Simulation summary

hexagonal B<sub>4</sub>N<sub>3</sub>Sb (P-6m2, hexagonal)
functional: DFT-LDA
V/N: 12.1 A^3/atom

trigonal InGa<sub>5</sub>N<sub>6</sub> (indium gallium nitride) (P3m1, trigonal)
functional: DFT (PBE)
V/N: 12.5 A^3/atom

monoclinic CaNiCl<sub>5</sub> (calcium nickel chloride) (C2/c, monoclinic)
functional: DFT (PBEsol)
V/N: 22.2 A^3/atom

rutile TaO<sub>2</sub> (P4<sub>2</sub>/mnm, tetragonal)
functional: DFT (PBE)
V/N: 12.0 A^3/atom
lab value: TaO2 (I41/a): volume 11.31 Å³/atom (diffraction)

delta′-NbN (P6<sub>3</sub>/mmc, hexagonal)
functional: LAK
V/N: 11.0 A^3/atom
lab value: volume 10.55 Å³/atom (diffraction)

tetragonal PbTiO3 (P4mm), -1.5% biaxial strain in the (001) plane
functional: PET-OMat-S (machine-learned potential)
remark: doubtful: it relaxed to a cell whose proportions differ from the given one's by over 8%
V/N: 14.0 A^3/atom
lab value: unstrained PbTiO3 (P4mm): volume 12.66 Å³/atom (90 K, diffraction)

orthorhombic AuGaSTe (Fmmm, orthorhombic)
functional: optB88-vdW
V/N: 23.7 A^3/atom

tetragonal MnCoPd<sub>3</sub>Ni<sub>3</sub> intermetallic (P-4m2, tetragonal), (001)-plane biaxial strain: -1%
functional: DFT (PBE)
V/N: 13.0 A^3/atom

Rh3Pb2Te2 (R-3m)
functional: MACE-MPA-0 (machine-learned potential)
V/N: 22.5 A^3/atom

monoclinic BaZrAl<sub>8</sub> intermetallic (C2/m, monoclinic), +1.2% uniaxial strain parallel to [010]
functional: r2SCAN meta-GGA
V/N: 20.8 A^3/atom

tetragonal Li<sub>2</sub>CaVF<sub>8</sub> (lithium calcium vanadium fluoride) (I-4, tetragonal)
functional: PBE+U
V/N: 11.1 A^3/atom

CrBiMoSb3 (Pm), -2.4% uniaxial strain along [100]
functional: DFT (PBEsol)
V/N: 22.9 A^3/atom

Mg2Sn3O5 (I-4m2), at 12 GPa
functional: DFT (PBE)
V/N: 14.3 A^3/atom

Pd3Cu (I4/mmm)
functional: MACE-MPA-0 (machine-learned potential)
V/N: 14.7 A^3/atom

BaLu2Ti (P-6m2)
functional: DFT (PBEsol)
V/N: 28.3 A^3/atom

orthorhombic TaV<sub>3</sub>O<sub>8</sub> (tantalum vanadium oxide) (Cmmm, orthorhombic), (100)-plane biaxial strain: -1.6%
functional: DFT (PBEsol)
V/N: 10.0 A^3/atom

rhombohedral ordered Ge<sub>0.2</sub>Si<sub>0.8</sub> (R3m, rhombohedral)
functional: PET-MAD-S 1.6 (machine-learned potential)
V/N: 20.6 A^3/atom

trigonal HfTa<sub>2</sub>C<sub>2</sub>Si (P-3m1, trigonal), P = 5 GPa
functional: MACE-MPA-0 (machine-learned potential)
V/N: 13.3 A^3/atom

cubic perovskite SrZrO<sub>3</sub>
functional: SCAN
V/N: 14.1 A^3/atom
lab value: SrZrO3 (Pnma): volume 13.79 Å³/atom (diffraction)

orthorhombic Na<sub>2</sub>CuP (sodium copper phosphide) (Cmcm, orthorhombic), +2.4% uniaxial strain parallel to [100]
functional: DFT (PBEsol)
V/N: 19.6 A^3/atom
lab value: unstrained Na2CuP (Cmcm): volume 20.05 Å³/atom (diffraction)

monoclinic Sr<sub>6</sub>Ru<sub>2</sub>ZnO<sub>12</sub> (strontium ruthenium zinc oxide) (C2/m, monoclinic), (001)-plane biaxial strain: +2.25%
functional: DFT (PBE)
V/N: 14.5 A^3/atom

hexagonal In<sub>7</sub>Bi intermetallic (P-6m2, hexagonal)
functional: DFT (PBE)
V/N: 28.6 A^3/atom

tetragonal Si<sub>2</sub>Bi<sub>2</sub>O (I4/mmm, tetragonal), P = 2 GPa
functional: PET-MAD-S 1.6 (machine-learned potential)
V/N: 29.3 A^3/atom

LiZnP (F-43m), -2% biaxial strain in the (001) plane
functional: DFT (PBEsol)
V/N: 14.8 A^3/atom
lab value: unstrained LiZnP (F-43m): volume 16.08 Å³/atom (diffraction)

tetragonal HfGeSi<sub>4</sub>N<sub>8</sub> (I-4, tetragonal), (001)-plane biaxial strain: -3%
functional: DFT (PBE)
V/N: 10.7 A^3/atom

orthorhombic Na<sub>4</sub>Cr<sub>3</sub>Mn<sub>3</sub>O<sub>12</sub> (sodium chromium manganese oxide) (F222, orthorhombic)
functional: PBE+U
V/N: 10.8 A^3/atom

cubic TiO<sub>2</sub> (titanium oxide) (Fd-3m, cubic), (001)-plane biaxial strain: +0.75%
functional: DFT (PBE)
V/N: 24.9 A^3/atom
lab value: unstrained TiO2 (P42/mnm): volume 10.41 Å³/atom (diffraction)

ScAlO3 (R3c)
functional: DFT (PBEsol)
V/N: 9.8 A^3/atom
lab value: ScAlO3 (Pnma): volume 9.30 Å³/atom (283 K, diffraction)

Mn3AlC (Pm-3m), -2.4% uniaxial strain along [110]
functional: MACE-MPA-0 (machine-learned potential)
V/N: 11.2 A^3/atom

trigonal FePtPd intermetallic (P3m1, trigonal)
functional: EAM (force field)
remark: not the ground state
V/N: 13.5 A^3/atom

ZrSiC2 (P63mc)
functional: SevenNet-0 (machine-learned potential)
V/N: 13.2 A^3/atom

hexagonal Li<sub>2</sub>ZnMnO<sub>4</sub> (lithium zinc manganese oxide) (P-6m2, hexagonal)
functional: DFT (PBE)
V/N: 10.4 A^3/atom